First-principles data

Within r2SCAN, Pt2ZnAl [No. 139] is found to have a width of hyperbolic range of 0.00 eV and a mean interband ε2 from 800 to 2500 nm of 13.

Y4Sb2AsSe [No. 10] was studied in r2SCAN+rVV10, where its formation energy equals -1.7 eV/atom.

Within r2SCAN, Hf3Cu6Ga5 [No. 71] is found to have a states at Fermi level with spin-orbit coupling of 0.36 per eV per atom.

La2Pt4P3 [No. 119] was studied in r2SCAN, where its interband ε2 (3 eV) equals 13 and its interband ε2 (5 eV) equals 10.

Within r2SCAN, K3GdGe3O8(OH)2 [No. 62] is found to have a volume of 15 Å³/atom.

Within r2SCAN+rVV10, AgBi [No. 11] is found to have a mean Bader charge (Ag) of -0.18 e and a mean Bader charge (Bi) of 0.18 e.

MnAu [P4/mmm] was studied in r2SCAN, where its nearest neighbours (Mn–Au) equals 2.78 Å.

NiPaF6 [Fm-3m] was studied in HSE06, where its sizes of the largest moments within atomic spheres (Ni) equals 1.77 μB and its sizes of the largest moments within atomic spheres (Pa) equals 0.81 μB.

MgHfZr2N4 [No. 10] was studied in r2SCAN, where its elastic constant (C44) equals 171 GPa, its elastic constant (C55) equals 165 GPa, its elastic constant (C66) equals 166 GPa, its elastic constant (C15) equals -12.8 GPa, its elastic constant (C25) equals 7.2 GPa and its elastic constant (C35) equals -4.6 GPa.

Y6GeSb2Se3 [No. 12] was studied in r2SCAN+rVV10, where its electrons per atom (filled shells, Y 4d) equals 2.0, its electrons per atom (filled shells, Ge 4s) equals 1.3, its band centre from the Fermi level (filled shells, Ge 4s) equals -8.41 eV, its electrons per atom (filled shells, Ge 4p) equals 3.3, its band centre from the Fermi level (filled shells, Ge 4p) equals -1.97 eV and its electrons per atom (filled shells, Sb 5s) equals 1.5.

Within r2SCAN, Ba3AgAu2 [Cmmm] is found to have a unscreened plasma energy of free electrons of 4.90 eV, a least unscreened plasma energy over polarisations of 4.49 eV, a lowest plasmon of 8.96 eV, a sunlight absorbed by an opaque piece of 49 %, a daylight through a 10 nm film of 50 % and a width of hyperbolic range of 0.00 eV.

Within r2SCAN, La2Pd6Au [No. 164] is found to have a mean Bader basin volume (La) of 20.9 Å³, a mean Bader basin volume (Pd) of 18.9 Å³ and a mean Bader basin volume (Au) of 21.5 Å³.

Within r2SCAN, HfZrCoNi [F-43m] is found to have a states at the Fermi level of 0.77 per eV per atom.

Within r2SCAN, HfPd7Sb2 [No. 139] is found to have a unscreened plasma energy of free electrons of 3.20 eV, a least unscreened plasma energy over polarisations of 3.09 eV, a sunlight absorbed by an opaque piece of 42 %, a daylight through a 10 nm film of 16 %, a width of hyperbolic range of 0.00 eV and a mean interband ε2 from 800 to 2500 nm of 34.

kaliochalcite (KCu2H3S2O10) was studied in r2SCAN+U, where its field gradient Vzz (K) equals 0.67 ×10²¹ V/m², its field gradient's asymmetry (K) equals 0.95, its quadrupole coupling size (K) equals 0.976 MHz, its highest NQR line (K) equals 0.556 MHz, its field gradient Vzz (Cu) equals -19.9 ×10²¹ V/m² and its field gradient's asymmetry (Cu) equals 0.04.

Cs2CdSnTe4 [No. 121] was studied in r2SCAN+rVV10, where its energy above hull equals 0.0 meV/atom, its cohesive energy equals 2.87 eV/atom, its density equals 5.39 g/cm³ and its formation energy with spin-orbit coupling equals -0.821 eV/atom.

Within r2SCAN+rVV10, the 193Ir Mössbauer spectrum of Sr8IrAu2 [No. 12] is found to have an isomer shift against Ir metal (Ir) of 2.66 mm/s.

Within r2SCAN, NiInZrSe3 [No. 63] is found to have a mean Bader charge (Ni) of 0.25 e, a mean Bader charge (In) of 0.73 e, a mean Bader charge (Zr) of 1.92 e and a mean Bader charge (Se) of -0.97 e.

Y2Ga2Te [No. 166] was studied in r2SCAN, where its plasma frequency equals 2.39 eV, its rms Fermi velocity equals 5.87 ×10⁵ m/s, its resistivity times mean free path equals 52.1 ×10⁻¹⁶ Ω m², its lowest plasma frequency equals 2.38 eV, its highest plasma frequency equals 2.39 eV and its resistivity times mean free path along best axis equals 52.0 ×10⁻¹⁶ Ω m².

Within r2SCAN, VPN3 [No. 38] is found to have a reflectance (450 nm) of 27 %, a reflectance (550 nm) of 27 %, a reflectance (633 nm) of 29 % and a reflectance (650 nm) of 30 %.

Tl3LaBr6 [P21/c] was studied in r2SCAN+rVV10, where its energy above hull equals 60 meV/atom, its cohesive energy equals 3.47 eV/atom, its density equals 5.67 g/cm³ and its formation energy with spin-orbit coupling equals -1.401 eV/atom.

Cu3Ga [No. 194] was studied in r2SCAN, where its absorption of a small sphere in water (400 to 700 nm) equals 25 μm²/μm³ and its absorption of a small sphere in water (700 to 1350 nm) equals 1.3 μm²/μm³.

Within r2SCAN+rVV10, gallium oxychloride [No. 59] is found to have a field gradient Vzz (Ga) of -5.34 ×10²¹ V/m², a field gradient's asymmetry (Ga) of 0.32, a quadrupole coupling size (Ga) of 22.1 MHz, a highest NQR line (Ga) of 11.2 MHz, a field gradient Vzz (O) of 4.06 ×10²¹ V/m² and a field gradient's asymmetry (O) of 0.23.

Within r2SCAN+rVV10, SrLa3P4 [No. 13] is found to have a formation energy of -1.6 eV/atom.

Within HSE06, CsTlAg2Br6 [No. 146] is found to have a calculated band gap of 1.1 eV.

Within r2SCAN, Ag2TiF7 [No. 15] is found to have a formation energy of -2.4 eV/atom.

Mg2Co3Sb [R-3m] was studied in r2SCAN, where its nearest neighbours (Co–Co) equals 2.52 Å, its nearest neighbours (Co–Sb) equals 2.55 Å and its nearest neighbours (Mg–Mg) equals 2.90 Å.

YbCd2Sb2 [P-3m1] was studied in r2SCAN+rVV10, where its field gradient Vzz (Cd) equals 0.24 ×10²¹ V/m², its field gradient's asymmetry (Cd) equals 0.00, its field gradient Vzz (Sb) equals 1.48 ×10²¹ V/m², its field gradient's asymmetry (Sb) equals 0.00, its quadrupole coupling size (Sb) equals 19.5 MHz and its highest NQR line (Sb) equals 5.84 MHz.

Within r2SCAN, LaMg4Ga2 [No. 65] is found to have a wavelength (dip in reflectance) of 520 nm and a reflectance (dip in reflectance) of 61 %.

In the lab, CdVO3 (Pnma) shows a net moment of 0.2 μB/atom (roughly, at 2 K, by SQUID magnetometry, on a polycrystal). CdVO3 [Pnma] was studied in r2SCAN + spin-orbit coupling, where its spin magnetisation equals 0.17 T.

Within r2SCAN+rVV10, ordered Hg0.25Cd0.75Br2 [No. 166] is found to have a distance to the next valence band of 0.00 eV.

Within r2SCAN, Cr2Ni5Rh2 [No. 12] is found to have a states at the Fermi level of 1.10 per eV per atom.